DFT results

Compound  Symmetry  Case  Functional  Remark  Result  experiment
NiAs-type AuSn  -  -  LDA  -  volume 22.0 Å³/atom  volume 22.35 Å³/atom (diffraction)
Ti3WC2  Ima2  neutral C vacancy (next to 4 Ti and 2 W), 24-atom cell  r2SCAN  -  mean outward shift of the defect site's first shell of neighbours 0.000 Å; largest shift of a host atom 0.089 Å  -
rock-salt NbC  Fm-3m  (110) surface, 11.0 Å film  PBEsol  -  density of states within about 0.2 eV of the Fermi level 0.385 states/eV per atom  -
zinc-blende Sn0.5Ge0.5 (110) surface  -  11.0 Å film, hydrogen-capped  RPBE  -  electron affinity 3.93 eV  -
MgZnGe2O6  R3  neutral Zn vacancy, 40-atom cell, from the pure elements  AM05  doubtful: it includes the strain energy of another functional's geometry  formation energy 6.24 eV  -
CuAlNCl (11-20) surface  P3m1  4.9 Å film  PBE  -  mean distance to the nearest neighbour 1.950 Å; distance between the film's outermost nuclei 4.803 Å; shortest distance between two atoms 1.781 Å  -
Ti2CN  R-3m  (11-20) surface, 6.0 Å film  LDA  -  work function 4.06 eV  -
TiGe  P63/mmc  (0001) surface, 15.2 Å film  PBE  -  mean distance to the nearest neighbour 2.526 Å; distance between the film's outermost nuclei 12.89 Å; shortest distance between two atoms 2.482 Å  -
La4BiSb  I4mm  As atom occupying a Sb lattice site, 1 in 5  PBE  -  lattice constant a 4.667 Å; lattice constant c 18.34 Å; mean distance from the doped site to its 9 nearest neighbours 3.297 Å; change in volume per atom -1.200 %  -
TiMoS4  P-6m2  neutral antisite Ti on the Mo sublattice, 24-atom cell  r2SCAN+D3(BJ)  -  density of states within about 0.4 eV of the Fermi level 0.361 states/eV per atom  -
Cd3CoS4  Amm2  -  optB88-vdW  doubtful: it includes the strain energy of another functional's geometry  formation energy -0.66 eV/atom  -
CaLaAlO4  I4mm  (100) surface, 3.7 Å film  HSE06@PBE  -  ionization potential 5.76 eV  -
SrSO3  P21/m  Se atom occupying a S lattice site, 1 in 6  r2SCAN  doubtful: it includes the strain energy of another functional's geometry  substitution energy 1.61 eV  -
KNa2Nb3O9  P3m1  -  AM05  doubtful: it includes the strain energy of another functional's geometry  energy of mixing from KNbO3 and NaNbO3 in the R3m structure 1.636 meV/atom  -
ScFeCl6  R3  -  HSEsol  -  theoretical band gap 2.88 eV  -
TaMo3N4 (010) surface  C2/m  5.7 Å film  PBEsol  -  surface energy 2.64 J/m2  -
ordered Cd0.5Zn0.5S  P-4m2  neutral antisite Zn on the Cd sublattice, 32-atom cell  r2SCAN  -  mean outward shift of the defect site's first shell of neighbours -0.163 Å; largest shift of a host atom 0.163 Å  -
TiSnS4 (110) surface  Imma  10.0 Å film  RPBE  -  theoretical smallest direct gap 0.941 eV  -
CaCo2As2  I4/mmm  (101) surface, 7.5 Å film  LDA  doubtful: it includes the strain energy of another functional's geometry  surface energy 1.26 J/m2  -
Ni6TlAlN2  P4/mmm  Zn atom occupying a Ni lattice site (12-fold site), 16.7% Zn  r2SCAN  -  density of states within about 0.4 eV of the Fermi level 0.541 states/eV per atom  -
Co2Al5  P63/mmc  neutral antisite Al on the Co sublattice (6-fold site), 28-atom cell  PBEsol  -  density of states within about 0.4 eV of the Fermi level 0.336 states/eV per atom  -
SnGe2SeTe2  P3m1  -  r2SCAN  -  theoretical smallest direct gap 0.708 eV  -
BiSbSe3  -  isolated sheet  PBEsol  -  electron affinity 4.98 eV  -
ordered Hf0.5Ti1.5N (010) surface  Amm2  13.9 Å film  PET-MAD-S 1.6 (machine-learned potential)  -  surface energy 2.32 J/m2  -
hcp Al  P63/mmc  neutral N interstitial, 36-atom cell, from the pure elements  PBEsol  -  formation energy -1.17 eV  -
H4CdZnO4  P2/m  isolated sheet, 1 layer  HSE06@PBE  -  theoretical band gap 3.97 eV  -
anticotunnite Na2S (001) surface  -  8.3 Å film  PBEsol  -  electron affinity 1.90 eV  -
Zn2Sn2Sb3P  P1  -  r2SCAN  -  density 5.462 g/cm³; mean distance to the nearest neighbour 2.525 Å; mean distance from Sb to its 4 nearest neighbours 2.737 Å; mean distance from P to its 4 nearest neighbours 2.472 Å  -
IrPtGe2 (100) surface  Pmn21  5.5 Å film  SCAN  -  density of states within about 0.4 eV of the Fermi level 0.422 states/eV per atom  -
ordered Ge0.25Si0.75  R3m  neutral F interstitial, 28-atom cell, Ge-rich  LDA  doubtful: it includes the strain energy of another functional's geometry  formation energy -2.21 eV  -
PdAg3  Pnnm  (100) surface, 5.0 Å film  EAM (force field)  -  surface energy 1.02 J/m2  -
Mg3ZnF8  Immm  -  HSE06@PBE  -  theoretical band gap 8.15 eV  -